At the DFT (PBEsol) level, CaGe (space group No. 63) (remark: without LO-TO splitting) shows a highest-frequency Γ mode without LO–TO splitting of 222 cm⁻¹.
At the rVV10 level, Pt2HfS2Se4 (space group No. 8) (remark: without LO-TO splitting) shows a highest-frequency Γ mode without LO–TO splitting of 325 cm⁻¹.
According to hybrid DFT (HSE06), CdLa2O2 (space group No. 139) (on the lattice of La2ZnO2) has a wavenumber of the lowest-lying optical phonon at the Brillouin zone centre (negative if imaginary) of 59.34 cm⁻¹.
At the GW (G0W0@r²SCAN) level, CaMg2Ga2N4 (space group Cm) (on the lattice of CaMg2Al2N4) shows a calculated lowest direct band-gap energy E_dir of 3.270 eV.
At the hybrid DFT (HSE06) level, CuLa2Si (space group No. 25) shows a calculated band gap E_g of 0.00 eV.
According to DFT (PBEsol), Mo2CuRh (space group P4/mmm) has an electron-phonon resistivity at 300 K of 30.1 μΩ cm.
At the DFT (r2SCAN) level, CuLaBaO4 (space group No. 107) shows a wavenumber of the lowest-lying optical phonon at the Brillouin zone centre (negative if imaginary) of 99.18 cm⁻¹.
According to r²SCANh, MnMg3O4 (space group No. 221) has a net magnetic moment μ of 0.00 μ_B/atom.
According to PET-OMat-S+D3(BJ) (machine-learned potential), Ga2Al2Te5Se (space group Cm) has a wavenumber of the lowest-lying optical phonon at the Brillouin zone centre (negative if imaginary) of 36.23 cm⁻¹.
According to DFT (PBEsol), TiSrSi2O7 (space group No. 63) (+1.5% uniaxial strain along [001], other dimensions held) (remark: without LO-TO splitting) has a highest-frequency Γ mode without LO–TO splitting of 1218 cm⁻¹.
At the hybrid DFT (HSE06) level, Sr2CuO3 (distrontium copper trioxide) (space group No. 71) (+1.2% biaxial strain in the (001) plane) shows a calculated band gap E_g of 0.00 eV. Experimentally, unstrained Sr2CuO3 (Immm) has an optical gap of 1.5 eV (roughly, the absorption edge, at an unstated temperature).
According to rVV10, CaBr2Cl2 (space group No. 2) (remark: doubtful: it includes the strain energy of another functional's geometry) has a formation energy per atom of -1.60 eV/atom.